DFT results

HSE12+SOC run on L12 VIr3, at 6 GPa finished: atomic volume = 13.4 Å3/atom; vs observed: VIr3 (Pm-3m) at ambient pressure: volume 13.83 Å³/atom (diffraction)
DFT (PBEsol) run on Re2As3P5 [P1] finished: atomic volume = 17.0 Å3/atom
HSEsol run on Nb3Mo5 [C2] finished: atomic volume = 15.9 Å3/atom
MACE-MPA-0 (machine-learned potential) run on BeZn4S4Se [R3m] finished: atomic volume = 19.8 Å3/atom
r2SCAN meta-GGA run on Zr2Zn3Al [Pmm2] finished: atomic volume = 17.2 Å3/atom
PET-OMAD-S (machine-learned potential) run on BaSi2 [P6/mmm] finished: atomic volume = 24.4 Å3/atom; vs observed: volume 26.87 Å³/atom (diffraction)
r2SCAN meta-GGA run on HfSn2GeO8 [C2/m] finished: atomic volume = 11.5 Å3/atom
DFT (PBEsol) run on Ta3P5 [Cmcm], +3% biaxial strain in the (010) plane (remark: doubtful: it relaxed to a cell whose proportions differ from the given one's by over 8%) finished: atomic volume = 17.7 Å3/atom
BEEF-vdW run on BaYSe2F [P4/mmm], -1% biaxial strain in the (001) plane finished: atomic volume = 27.5 Å3/atom
r2SCAN meta-GGA run on BaAsF [Cmcm], +1% biaxial strain in the (001) plane finished: atomic volume = 24.4 Å3/atom
DFT (PBEsol) run on GeSi2 [P3m1] finished: atomic volume = 20.9 Å3/atom
HSE06 hybrid DFT run on SrPtBi2 [Cmmm] finished: atomic volume = 29.6 Å3/atom